Calculated properties

[GGA-PBEsol] ZnMgO₂ (R3̄m, #166), with the lattice vectors of MgMnO₂: computed smallest direct gap = 2.468 eV [experiment: ZnMgO2 (alloy, P63mc): band gap 4.5 eV (film)]
[PET-OMAD-S (machine-learned potential)] Al₄PNS₃ (P6̄m2, #187): formation energy = -0.44 eV per atom
[GGA-PBE] Sn₃Sr₂BaO₉ (P4/mmm, #123) (remark: doubtful): computed smallest direct gap = 1.608 eV
[HSE06@PBE] GeSe, sheet: electron affinity = 3.15 eV
[PET-OMat-S (machine-learned potential)] SnZnSSe (P4/mmm): elastic constant C44 = 20.48 GPa, Poisson's ratio (Hill average) = 0.278, longitudinal speed of sound in a polycrystal = 4.082 km/s, transverse speed of sound in a polycrystal = 2.263 km/s, elastic Debye temperature = 267.1 K
[HSE] InTe (P63/mmc): computed band gap = 0.00 eV [experiment: InTe (tetragonal TlSe-type, I4/mcm): band gap 0.4 eV (77 K, scanning tunnelling spectroscopy)]
[GGA-PBEsol] Ga₄PAs₂Sb (R3m, #160), +2% biaxial strain parallel to (0001): lattice constant a = 4.126 Å, lattice constant c = 39.32 Å, density = 4.996 g/cm³, mean distance to the nearest neighbour = 2.452 Å, shortest distance from P to its first shell of neighbours = 2.348 Å, longest distance from P to its first shell of neighbours = 2.475 Å
[SevenNet-l3i5 (machine-learned potential)] CoFe₃B₄ (Pm, #6), -2.4% [010] uniaxial strain: volume = 7.9 Å³ per atom
[PET-OMat-S+D3(BJ) (machine-learned potential)] ScSbSe₂Te, sheet, in-plane ε_xx = ε_yy = +1% (remark: without LO-TO splitting): highest zone-center phonon frequency = 264 cm⁻¹
[LDA] Al₂GaInN₄ (Pmm2, #25) (remark: doubtful: it includes the strain energy of another functional's geometry): formation energy = -0.83 eV per atom
[LDA] Sn₃SSeTe (P3m1, #156): formation energy = -0.40 eV per atom
[LDA] Pb₂Si₃ (C2/m, #12): density of states within about 0.2 eV of the Fermi level = 0.097 states/eV per atom
[GGA-PBE] Bi2O2Se (I4/mmm) (remark: without LO-TO splitting): highest zone-center phonon frequency = 417 cm⁻¹
[r2SCANh] rock-salt AlN: computed band gap = 6.14 eV [experiment: AlN (hexagonal, P63mc): band gap 6.28 eV (0 K)]
[GGA-PBEsol] InCa (Pm3̄m, #221): volume = 27.3 Å³ per atom
[r²SCAN] rhombohedral Cr₂Se₃, +2.4% biaxial strain parallel to (0001): largest spin moment on one atom = 3.231 μB [experiment: unstrained Cr2Se3 (R-3): ordered moment 2.6 μB (for Cr, 6.5 K, quoted from the magnetic structure study of Adachi et al.)]
[LDA] Se₅Te (C2, #5), +3% biaxial strain parallel to (010): volume = 25.5 Å³ per atom
[GGA-PBEsol] Ti₅CN₄ (R3̄m, #166), -1% biaxial strain parallel to (0001): volume = 9.3 Å³ per atom
[r²SCAN] ZnCdS₂ (P3m1, #156), 38% unlike-species pairs, P3m1 ordering: density = 4.484 g/cm³, mean distance to the nearest neighbour = 2.394 Å, lattice constant a = 3.966 Å, lattice constant c = 26.31 Å
[HSE] TiS₂, sheet, with the lattice vectors of ZrS₂: computed smallest direct gap = 1.537 eV
[GGA-PBE] BiIn (Immm, #71), +1% [100] uniaxial strain: density of states within about 0.2 eV of the Fermi level = 0.438 states/eV per atom, mean Fermi velocity = 11.50 10⁵ m/s
[GGA-PBEsol] TiCoPr₂O₆ (Fm3̄m, #225): density of states at the Fermi level = 2.008 states/eV per atom, spin polarisation near the Fermi level = 99.96 %, largest spin moment on one atom = 2.114 μB
[LDA] NiPt₂Co (Pmmm, #47), -3% biaxial strain parallel to (001): net magnetic moment = 0.69 μB per atom
[GGA-PBE] TaW2 (I4/mmm): formation energy = -0.11 eV per atom